Calculated properties

When NiSi$_2$ in #225 is calculated with SevenNet-0 (machine-learned potential), the average volume per atom is 13.4 Å³/atom. In experiments on it, the volume is 13.17 Å³/atom (diffraction).
When ThRu3B2 in P6/mmm is calculated with r2SCAN+SOC, the average volume per atom is 13.5 Å³/atom. Experimentally, ThRu3B2 (P6/mmm) has a volume of 13.54 Å³/atom (diffraction).
We ran PBEsol on CsK3S6 in Cm and found that its average volume per atom is 27.7 Å³/atom.
When Si$_4$CSn$_3$ in #6 is calculated with PBE, the average volume per atom is 23.4 Å³/atom.
We ran GFN1-xTB (tight binding) on Si$_2$GeC in #115 and found that its average volume per atom is 16.3 Å³/atom.
When InGa$_2$As$_2$Bi in #156 is calculated with PBE, the average volume per atom is 28.8 Å³/atom.
We ran MACE-MPA-0 (machine-learned potential) on CdHgZnTe$_3$ in #8 and found that its average volume per atom is 34.4 Å³/atom.
We ran SevenNet-l3i5 (machine-learned potential) on ScAlIn2O6 in R3 and found that its average volume per atom is 11.7 Å³/atom.
We ran PET-OMat-S (machine-learned potential) on MgY$_2$NiAg in #65 and found that its average volume per atom is 22.5 Å³/atom.
We ran PET-MAD-S 1.6 (machine-learned potential) on Zn$_3$PbSn$_2$As$_3$P$_3$ in #25 and found that its average volume per atom is 24.4 Å³/atom.
We ran PBE on Ti$_2$WNiSi$_4$ in #6 and found that its average volume per atom is 14.3 Å³/atom.
When pyrite-type NiAs$_2$ is calculated with PET-OMat-S (machine-learned potential), the average volume per atom is 16.2 Å³/atom. When it is measured, the volume is 16.01 Å³/atom (diffraction).
When YScGaN$_3$ in #44 is calculated with PET-OMat-S+D3(BJ) (machine-learned potential), the average volume per atom is 11.9 Å³/atom.
We ran PBEsol on rock-salt NaBr in Fm-3m and found that its average volume per atom is 25.9 Å³/atom. As measured, it has a volume of 26.64 Å³/atom (diffraction).
When B1 CeTe is calculated with PBEsol, the average volume per atom is 30.3 Å³/atom. Experimentally, it has a volume of 31.95 Å³/atom (diffraction).
When ordered Mg$_{0.75}$Zn$_{0.25}$O in #166 is calculated with PBEsol, the average volume per atom is 9.4 Å³/atom.
We ran PET-MAD-S 1.6 (machine-learned potential) on Ru$_2$Pt in #71 and found that its average volume per atom is 14.0 Å³/atom.
We ran PBEsol on BaSnS2 in P21/c and found that its average volume per atom is 28.2 Å³/atom. In experiments on it, the volume is 28.57 Å³/atom (diffraction).
We ran PBE+D3(BJ) on CdHgPCl in #160 and found that its average volume per atom is 28.1 Å³/atom.
When In3P2As in Imm2 is calculated with PBEsol, the average volume per atom is 26.3 Å³/atom.
We ran PET-OMat-S (machine-learned potential) on the cerium manganese germanide CeMn2Ge2 in I4/mmm and found that its average volume per atom is 17.3 Å³/atom.
We ran PET-OMat-S (machine-learned potential) on HfTiSi$_2$Ge$_2$ in #3 and found that its average volume per atom is 16.2 Å³/atom.
When In$_5$SbPAs$_3$ in #1 is calculated with PET-MAD-S 1.6 (machine-learned potential), the average volume per atom is 29.0 Å³/atom.
When γ′-TiCo$_3$ is calculated with MEAM (force field), the average volume per atom is 11.7 Å³/atom. Experimentally, it has a volume of 11.38 Å³/atom (diffraction).
When Ga$_5$SbP$_3$As in #1 is calculated with optB88-vdW, the average volume per atom is 23.3 Å³/atom.
We ran PET-OMat-S+D3(BJ) (machine-learned potential) on In2SbAs in P-4m2 and found that its average volume per atom is 31.8 Å³/atom.
We ran PBE on Ge$_2$N$_2$O in #36 and found that its average volume per atom is 14.3 Å³/atom. Measurements on it find a volume of 13.68 Å³/atom (diffraction).
When luzonite-type In$_{0.25}$Ga$_{0.75}$P is calculated with GFN1-xTB (tight binding), the average volume per atom is 23.1 Å³/atom.
When rorisite (CaFCl) in P4/nmm is calculated with r2SCAN, the average volume per atom is 17.1 Å³/atom. Experiment gives CaFCl (P4/nmm) a volume of 17.23 Å³/atom (diffraction).
When InGaO$_3$ in #161 is calculated with PET-OMat-S (machine-learned potential), the average volume per atom is 11.5 Å³/atom. In experiments on InGaO3 (P63/mmc), the volume is 11.42 Å³/atom (diffraction).
We ran LDA on MgSnSSe in #160 and found that its average volume per atom is 21.7 Å³/atom.
We ran PBEsol on rock-salt MgSe in #225 and found that its average volume per atom is 21.0 Å³/atom.